Q: What does rVV10 give for NiPtAl2 [P4/mmm] (-0.8% uniaxial strain along [001])?
A: The minimum optical phonon frequency ω_min at the Γ point (imaginary modes negative) is 98.97 cm-1.

Task: estimate the HSE06+D3(BJ) result for V2Se3Te [#187].
Answer: minimum optical phonon frequency ω_min at the Γ point (imaginary modes negative) -213.9 cm-1

Task: estimate the PBEsol result for MnAu2Ga intermetallic [#225].
Answer: minimum optical phonon frequency ω_min at the Γ point (imaginary modes negative) 84.16 cm-1

Q: What does r2SCAN give for Cs2KPdCl5F [#8] (on the lattice of Rb2KPdCl5F)?
A: The minimum optical phonon frequency ω_min at the Γ point (imaginary modes negative) is 46.61 cm-1.

Task: estimate the LDA result for In2SSe2 [R-3m].
Answer: minimum optical phonon frequency ω_min at the Γ point (imaginary modes negative) -101.5 cm-1

Q: What does r2SCAN give for InGa2Bi3 intermetallic [#119] (remark: metallic, and in good metals electrons carry most of the heat; the lattice part leaves out scattering by electrons, so may be too high)?
A: The minimum optical phonon frequency ω_min at the Γ point (imaginary modes negative) is 29.28 cm-1, the κl,avg (300 K) is 6.823 W m⁻¹ K⁻¹, the c-axis phonon thermal conductivity κph at room temperature is 5.903 W m⁻¹ K⁻¹ and the isotopically pure lattice thermal conductivity κ_pure at room temperature, averaged over x, y and z is 6.848 W m⁻¹ K⁻¹.

Task: estimate the HSE06 result for WZnAl2 [I-4m2].
Answer: minimum optical phonon frequency ω_min at the Γ point (imaginary modes negative) 142.0 cm-1

Task: estimate the PBEsol result for CsKYInCl6 [#146].
Answer: minimum optical phonon frequency ω_min at the Γ point (imaginary modes negative) 31.07 cm-1, average high-frequency dielectric constant 3.125, orientationally averaged refractive index in the long-wavelength limit 1.768 and signed birefringence (nε − nω) -0.032

Task: estimate the GFN1-xTB (tight binding) result for In2GaAlP4 (indium gallium aluminum phosphide) [#6] (-3% uniaxial strain along [010], other dimensions held).
Answer: minimum optical phonon frequency ω_min at the Γ point (imaginary modes negative) 37.59 cm-1

Q: What does PBEsol give for CdSb-type zinc monoarsenide (-0.8% uniaxial strain along [010])?
A: The minimum optical phonon frequency ω_min at the Γ point (imaginary modes negative) is 49.84 cm-1, the κl,avg (300 K) is 2.839 W m⁻¹ K⁻¹ and the isotopically pure lattice thermal conductivity κ_pure at room temperature, averaged over x, y and z is 2.851 W m⁻¹ K⁻¹.
Experimentally, unstrained ZnAs (Pbca) has a thermal conductivity of 2 W/(m K) (295 K, total conductivity measured at 2-400 K).

Q: What does PBEsol give for Fe2Co3Ge (iron cobalt germanide) [#164] (-3% uniaxial strain along [0001])?
A: The minimum optical phonon frequency ω_min at the Γ point (imaginary modes negative) is 155.1 cm-1.

Q: What does r2SCAN give for MnWV4 intermetallic [#216]?
A: The minimum optical phonon frequency ω_min at the Γ point (imaginary modes negative) is 165.1 cm-1.

Q: What does PET-OMat-S (machine-learned potential) give for Y2NiZnSi2 (yttrium nickel zinc silicide) [#25] (at 10 GPa)?
A: The minimum optical phonon frequency ω_min at the Γ point (imaginary modes negative) is 133.2 cm-1.

Q: What does SevenNet-0 (machine-learned potential) give for Zr4InB2S [#187]?
A: The minimum optical phonon frequency ω_min at the Γ point (imaginary modes negative) is 51.99 cm-1.

Q: What does HSE06 give for LiZrBi intermetallic [#129]?
A: The minimum optical phonon frequency ω_min at the Γ point (imaginary modes negative) is 53.91 cm-1.

Q: What does SevenNet-0 (machine-learned potential) give for LiTaN2 (lithium tantalum nitride) [#166]?
A: The minimum optical phonon frequency ω_min at the Γ point (imaginary modes negative) is -121.4 cm-1.

Task: estimate the PBEsol result for CaCu2Al intermetallic [#166].
Answer: minimum optical phonon frequency ω_min at the Γ point (imaginary modes negative) 116.0 cm-1, basal-plane resistivity due to electron-phonon scattering at room temperature 5.201 μΩ-cm, c-axis electron-phonon resistivity at room temperature 20.55 μΩ-cm, electron-phonon coupling constant λ 0.300 and 300 K electron mean free path 14.84 nm

Q: What does r2SCAN give for Zr3CuAu5Al3 [Imm2]?
A: The minimum optical phonon frequency ω_min at the Γ point (imaginary modes negative) is 17.64 cm-1.

Q: What does PET-OMAD-S (machine-learned potential) give for BeAg2HfTe3Se [#1]?
A: The minimum optical phonon frequency ω_min at the Γ point (imaginary modes negative) is 26.85 cm-1.

Task: estimate the r2SCAN result for 8H-carborundum (at 5 GPa).
Answer: minimum optical phonon frequency ω_min at the Γ point (imaginary modes negative) 115.7 cm-1, κl,avg (300 K) 393.7 W m⁻¹ K⁻¹, κL (⊥ c, 300 K) 443.9 W m⁻¹ K⁻¹, c-axis phonon thermal conductivity κph at room temperature 293.2 W m⁻¹ K⁻¹ and isotopically pure lattice thermal conductivity κ_pure at room temperature, averaged over x, y and z 451.8 W m⁻¹ K⁻¹
Measurements on SiC (6H, P63mc) at ambient pressure find a thermal conductivity of 490 W/(m K) (single crystal, in the basal plane, 300 K, high purity) and a thermal conductivity of 273 W/(m K) (single crystal, along c, 300 K, semi-insulating). Measurements on SiC (hexagonal (listed as wurtzite), P63mc) at ambient pressure find a thermal conductivity of 4.9 W/(cm K).

Q: What does PBEsol give for VWRhAu intermetallic [#47]?
A: The minimum optical phonon frequency ω_min at the Γ point (imaginary modes negative) is 81.09 cm-1.

Task: estimate the r2SCAN result for Zn4Sb2IBr [#82] (on the lattice of Zn4As2IBr).
Answer: minimum optical phonon frequency ω_min at the Γ point (imaginary modes negative) 26.74 cm-1, average high-frequency dielectric constant 7.870 and orientationally averaged refractive index in the long-wavelength limit 2.805

Q: What does SevenNet-0 (machine-learned potential) give for Sr2BiBr2 (strontium bismuth bromide) [#139]?
A: The minimum optical phonon frequency ω_min at the Γ point (imaginary modes negative) is 45.29 cm-1.

Task: estimate the PBEsol result for Ba2CaPbSe4 [P2/m] (on the lattice of Ba2CaPbTe4).
Answer: minimum optical phonon frequency ω_min at the Γ point (imaginary modes negative) -29.82 cm-1, average high-frequency dielectric constant 6.645 and orientationally averaged refractive index in the long-wavelength limit 2.578